DFT-PBEsol predicts that In4Al3P4As3 (R3m) has an average volume per atom of 24 Å^3/atom.
PET-OMat-S (machine-learned potential) gives InLi₆Ba₂ (P3̄m1) an average volume per atom of 29 Å^3/atom.
rev-vdW-DF2 predicts that Au2GeSe3 (Cmc21) has an average volume per atom of 26 Å^3/atom.
DFT-r2SCAN predicts that CuCo₃TiTa (R3m) (remark: doubtful: the cells may be in different spin or electronic states, so their differences needn't come from the stated change) has an average volume per atom of 12 Å^3/atom.
MACE-MPA-0 (machine-learned potential) predicts that FeCuCaP₂ (I4̄m2) (remark: not the ground state) has an average volume per atom of 15 Å^3/atom.
PBEsol+D3 predicts that MgGaInSe₄ (R3m) has an average volume per atom of 25 Å^3/atom.
MACE-MPA-0 (machine-learned potential) predicts that LuNbCo4 (F-43m) has an average volume per atom of 14 Å^3/atom.
DFT-r2SCAN gives RuNiSrGe₂ (I4̄m2) (biaxial ε_∥ = +0.8%, (100) plane) an average volume per atom of 19 Å^3/atom.
DFT-HSE06 gives La₂PbO₄ (Cmcm) an average volume per atom of 18 Å^3/atom.
vdW-DF-C09 predicts that ReNb₂S₆ (Cm) has an average volume per atom of 18 Å^3/atom.
DFT-HSE06 gives TaSc₂C₂ (C2/c) an average volume per atom of 14 Å^3/atom.
GAM predicts that Cd2HgO3 (Imm2) has an average volume per atom of 18 Å^3/atom.
MACE-MPA-0 (machine-learned potential) gives ordered Si₁.₅Sn₀.₅C (P3m1) (biaxial ε_∥ = +0.75%, (0001) plane) an average volume per atom of 16 Å^3/atom.
DFT-PBEsol gives CoHf₂Ge (P2₁/m) an average volume per atom of 17 Å^3/atom.
OFR2 gives hafnium (Hf) (Pm3̄n) an average volume per atom of 22 Å^3/atom. In experiments on Hf (P63/mmc), the volume is 22.38 Å³/atom (diffraction).
DFT-PBEsol gives Ru₂BaGe₂ (Fddd) (P = 6 GPa) an average volume per atom of 20 Å^3/atom.